Computed values

Pt2CuAl in P4/mmm, -1.5% uniaxial strain along [110]
functional: PBE
volume: 14.0 Å³ per atom

Dy₃LaCo₂Al₆ in P6₃/mmc
functional: PBE
formation energy: -0.41 eV per atom

In2NSb in R3m, -0.75% uniaxial strain along [11-20]
functional: PBEsol
volume: 23.5 Å³ per atom

AuCuSn2 in P-3m1, +1.2% uniaxial strain along [0001]
functional: PBE
density of states within about 0.2 eV of the Fermi level: 0.325 states/eV per atom
mean Fermi velocity: 11.63 10⁵ m/s

RuCu₂Al in Fm3̄m
functional: MACE-MPA-0 (machine-learned potential)
formation energy: -0.02 eV per atom

InLiMoO₄ in Cm
functional: PBE
remark: doubtful
electron effective mass: 2.60 electron masses

MgPd₃ in Pm3̄m, with the lattice vectors of MgAg₃
functional: PBE
remark: doubtful
mean Fermi velocity: 2.806 10⁵ m/s

La₂LuInO₆ in R3
functional: MACE-MPA-0 (machine-learned potential)
formation energy: -3.13 eV per atom

La₂GeBr₂, two-dimensional crystal, ε_biax = +1.6% in plane
functional: HSE06@PBE
electron affinity: 3.91 eV

ordered GaSe₀.₅S₀.₅ in P6̄m2
functional: PET-OMat-S+D3(BJ) (machine-learned potential)
formation energy: -0.63 eV per atom

HfSiO₄ in Cmmm
functional: SCAN
volume: 10.1 Å³ per atom
expt.: HfSiO4 (I41/amd): volume = 10.73 Å³/atom (diffraction)

Cs₂KAlI₆ in Fm3̄m
functional: r2SCAN
theoretical band gap: 2.28 eV

theophrastite (H₂NiO₂), external pressure of 2 GPa
functional: LDA+U
magnetic moment: 0.40 μB per atom

Li2CuN in P3m1
functional: r2SCAN
remark: doubtful: it includes the strain energy of another functional's geometry
formation energy: -0.24 eV per atom

Al₃P₂As in P3m1, uniaxial [11̄00] strain of +1.5%, laterally clamped
functional: GFN1-xTB (tight binding)
energy relative to the unstrained cell: 1.761 meV/atom
uniaxial stress, positive in tension: 1.729 GPa

PbSi₃C₂Ge₂ in P3m1
functional: GFN1-xTB (tight binding)
density of states within about 0.2 eV of the Fermi level: 0.232 states/eV per atom

ordered W₀.₅Mo₀.₅S₂, two-dimensional crystal, ε_biax = +2% in plane
functional: Stillinger-Weber (force field)
remark: without LO-TO splitting
highest zone-center phonon: 498 cm⁻¹

calcite-type AlBO₃
functional: r2SCAN
theoretical band gap: 6.85 eV

Y2Se2HI in Pmm2
functional: HSE06@PBE
theoretical smallest direct gap: 1.263 eV

Al₂B₂N₃As in R3m, external pressure of 1 GPa
functional: rev-vdW-DF2
density of states within about 0.2 eV of the Fermi level: 0.098 states/eV per atom

MnTe in P63/mmc, +3.6% biaxial strain in the (0001) plane
functional: PBE
mean Fermi velocity: 2.942 10⁵ m/s
largest spin moment on one atom: 3.814 μB
expt.: MnTe (P63/mmc): ordered moment = 4.62 μB (for Mn, at 2 K, by neutron diffraction, on a single crystal)

4H-Ge in P63/mmc, -1.5% biaxial strain in the (10-10) plane
functional: PET-MAD-S 1.6 (machine-learned potential)
lowest optical phonon at the zone centre (negative if imaginary): 47.74 cm⁻¹

CoNiCu in P3m1
functional: LDA
remark: doubtful: it includes the strain energy of another functional's geometry
formation energy: 0.11 eV per atom

SiZr2TiO8 in Pmm2
functional: LDA
density: 5.319 g/cm³
mean distance to the nearest neighbour: 1.881 Å
lattice constant a: 3.365 Å
lattice constant b: 6.922 Å
lattice constant c: 5.179 Å
mean distance from the Si site to its 8 nearest neighbours: 2.126 Å